Calculated properties

compound, space group, case, functional, theoretical E_gap [eV], experimental value
ZrO2, P42/nmc, "(100) surface, 7.2 Å film", GGA-PBE, 3.5, "bulk ZrO2 (tetragonal, P42/nmc): band gap = 5.8 eV"
tetragonal ordered Al0.5In0.5N, P-4m2, -, GW (G₀W₀@PBE), 2.0, "Al0.5In0.5N (alloy, wurtzite, P63mc): optical gap = 2.56 eV (film, sputtered on sapphire, degenerate n-type 10^20-10^21 cm-3, Burstein-Moss shifted)"
Fe2Co3, C2/m, "(001) surface, 4.0 Å film", GGA-PBEsol, 0.0, -
Sc8AlInN10, P2/m, -, HSE03, 1.1, -
zinc blende SnC(110) slab, -, H-terminated 3.6 Å slab, HSE06@PBE, 3.8, -
orthorhombic Hf4CN(100) slab, Cmmm, 15.2-Å-thick slab, GGA-PBE, 0.0, -
monoclinic LiBiCl4, C2/m, "2D sheet, 1-layer-thick film", LDA (VWN), 2.7, -
tetragonal La2NiS4(100) slab, I4/mmm, 4.7-Å-thick slab, PW91, 0.0, -
GeSiN2O, Cc, -, HSE, 5.5, -
cubic ordered AlAs0.25P0.75, P-43m, -, B3LYP, 2.7, -
monoclinic Sn3PtSe7S, Cm, -, GGA-PBEsol, 0.2, -
monoclinic Si3C2, Cm, -, r²SCAN, 0.0, -
IrGe, -, "(001) thin film, approximately 9 Å thick, with Pb on the outermost Ge sites", LDA, 0.0, -
tetragonal Ti2Cu(001) slab, I4/mmm, 5.3-Å-thick slab, r²SCAN, 0.0, -
AuGa2, Fm-3m, -, r²SCAN, 0.0, "band gap = 0 eV (CaF2 type, a metal, no gap)"
GaSb(110) slab, -, 12.8-Å-thick slab, HSE06@PBE, 1.0, "bulk GaSb (F-43m): band gap = 0.8 eV (80 K, optical absorption edge)"
trigonal GeSi2(11-20) slab, P-3m1, H-terminated 3.9 Å slab, HSE06@PBE, 2.8, -
trigonal CdHgSSe(11-20) slab, P3m1, 8.4-Å-thick slab, SCAN, 1.5, -
WMoSi4, C2/m, "(100) surface, 3.9 Å film", optB88-vdW, 0.0, -
MoTe2, -, 2D sheet, HSE, 0.0, -
orthorhombic ordered Sn0.5Si0.5O2(110) slab, C222_1, 10.5-Å-thick slab, GGA-PBE, 2.5, -
monoclinic ZrSiO4, P2, -, B3LYP, 6.5, ZrSiO4 (I41/amd): band gap = 7.1 eV (estimate from synchrotron-excited luminescence spectra)
monoclinic Ga6TeSe5, Cm, "2D sheet, 2 monolayers", PBE+D3(BJ), 1.3, -
monoclinic InGaSc2O6, Cm, -, GGA-PBEsol, 2.8, -
vacancy-ordered double perovskite Rb2SnBr6, Fm-3m, "(111) surface, 19.1 Å film", HSE, 2.5, -
CdZnTe2, -, "(11-20) film, about 9 Å thick ({110} on the underlying cubic axes), with S for the outermost Te", HSE06@PBE, 2.2, -
wurtzite BP, P63mc, -, HSE06@PBE, 1.8, "BP (adamantine, F-43m): band gap = 2.0 eV (300 K)"
Ge4Si3C, R3m, "(11-20) surface, 3.7 Å film", r²SCAN, 0.8, -
CuInTe2, I-42d, "(110) surface, 4.3 Å film", HSE, 1.8, "bulk CuInTe2 (chalcopyrite, I-42d): band gap = 0.96 eV (300 K)"
tetragonal TlGaSe2(100) slab, I4/mcm, 15.6-Å-thick slab, GGA-PBE, 0.5, bulk TlGaSe2 (C2/c): band gap = 1.93 eV (indirect)
HfSiO4, Cmmm, "(010) surface, 6.5 Å film", GGA-PBEsol, 2.1, bulk HfSiO4 (amorphous): band gap = 6.0 eV
hexagonal NbCo6Ge6(10-11) slab, P6/mmm, 11.2-Å-thick slab, r²SCAN, 0.0, -